Computed values

Q: What does HISS give for HfZrVTeSe$_5$ (P1)?
A: The theoretical band gap is 0.00 eV.

Task: estimate the GGA-PBEsol result for Ti$_2$Co (I4/mcm).
Answer: density of states within about 0.2 eV of the Fermi energy 1.359 states/eV per atom

Task: estimate the r²SCAN result for Nb incorporated on the vanadium sublattice in WTiV$_2$O$_8$ (Cmmm) (1 in 4).
Answer: density of states within about 0.4 eV of the Fermi energy 0.285 states/eV per atom, spin polarization around the Fermi energy 78.12 %, total spin magnetic moment of the cell 7.997 μB and largest atomic spin magnetic moment 1.806 μB

Task: estimate the r²SCAN result for a neutral Si vacancy (site 6 of 12) in GeSi12C3 (P1) (32-atom cell).
Answer: maximum atomic displacement in the host lattice 1.312 Å

Task: estimate the LDA result for K2MnCl6 (Fm-3m) (remark: doubtful: it includes the strain energy of another functional's geometry).
Answer: E$_f$ -1.58 eV atom⁻¹

Task: estimate the HSE result for a sheet of Sn3Se3S (P21/m) (1 layer).
Answer: valence band maximum below the vacuum level 5.16 eV

Task: estimate the vdW-DF3-opt1 result for the (101) facet of YCu$_4$Zn$_2$ (I4/mmm) (7.8 Å film).
Answer: work function 4.78 eV

Q: What does TM give for Li incorporated on the Sc sublattice in ScAlO$_3$ perovskite (1 in 8) (remark: doubtful: the moment doesn't fit the electron count, so bands are partly filled on this k-mesh)?
A: The total spin magnetic moment of the cell is 1.634 μB and the largest atomic spin magnetic moment is 0.348 μB.

Q: What does GGA-PBEsol give for Hf$_4$InSn (P4/mcc)?
A: The density of states within about 0.4 eV of the Fermi energy is 0.753 states/eV per atom.

Task: estimate the LDA result for the (11-20) facet of Sc$_2$SbSe (R-3m) (9.9 Å film).
Answer: work function 3.92 eV

Task: estimate the GGA-PBEsol result for the (100) facet of TbCuSb$_2$ (P4/nmm) (4.3 Å film).
Answer: density of states within about 0.2 eV of the Fermi energy 2.066 states/eV per atom, spin polarization around the Fermi energy -80.86 % and largest atomic spin magnetic moment 5.696 μB

Task: estimate the vdW-DF3-opt2 result for V$_6$CrRu$_5$ (Immm).
Answer: average volume per atom 13.1 Å^3/atom

Task: estimate the r2SCAN+SOC result for neutral interstitial Ge in BeCu$_2$GeTe$_4$ (I-4) (40-atom cell, from the pure elements) (remark: doubtful: it includes the strain energy of another functional's geometry).
Answer: E$_{form}$ 2.15 eV

Q: What does MS0 give for a neutral V vacancy (11-fold site) in HfV6P4 (P-6m2) (33-atom cell) (remark: doubtful: the average over energy may be far from the value at the Fermi level itself, and can even change the other way)?
A: The density of states within about 0.4 eV of the Fermi energy is 0.759 states/eV per atom.

Q: What does MS0 give for a neutral missing S atom (site 7 of 7) in MgZn$_7$S$_7$Se (P3m1) (48-atom cell, from the pure elements) (remark: doubtful: it includes the strain energy of another functional's geometry)?
A: The E$_{form}$ is 4.04 eV.

Q: What does PET-OMAD-S (machine-learned potential) give for the (110) facet of La$_2$IrPd (P4/mmm) (5.0 Å film)?
A: The surface energy σ is 0.72 J/m2.

Q: What does HSE give for a slab cut parallel to the (100) plane of Ba$_2$Cu$_2$O$_3$ (about 13 Å thick (on the ordered crystal's own axes), with Ca for the outermost Ba)?
A: The theoretical band gap is 3.05 eV.

Task: estimate the r2SCAN+D3(BJ)-ATM result for Sb incorporated on the Sn sublattice in Ca$_3$ZnAl$_3$Sn$_2$ (P31m) (1 in 12).
Answer: density of states within about 0.4 eV of the Fermi energy 0.318 states/eV per atom

Task: estimate the vdW-DF2 result for the (110) surface of CrMnAl2 (P4mm) (8.2 Å film).
Answer: density of states within about 0.2 eV of the Fermi energy 0.542 states/eV per atom

Task: estimate the HSE result for the (11-20) facet of BaAuSn (P6$_3$/mmc) (4.7 Å film).
Answer: density of states within about 0.2 eV of the Fermi energy 0.928 states/eV per atom

Q: What does GGA-PBEsol give for the (110) facet of NbNi$_2$Sn (Fm-3m) (6.5 Å film)?
A: The work function is 4.72 eV.

Q: What does r²SCAN give for the (010) facet of Ba$_6$IrO$_2$ (C2/m) (6.5 Å film)?
A: The density of states within about 0.2 eV of the Fermi energy is 0.642 states/eV per atom.

Task: estimate the GGA-PBEsol result for neutral O in an interstitial position in In$_2$Ga$_3$Al$_3$Sb$_8$ (P1) (32-atom cell).
Answer: theoretical electronic gap between occupied and empty levels 0.159 eV

Task: estimate the EAM (force field) result for Cu (R-3m).
Answer: average volume per atom 11.8 Å^3/atom
In the lab, Cu (Fm-3m) shows a volume of 11.81 Å³/atom (diffraction).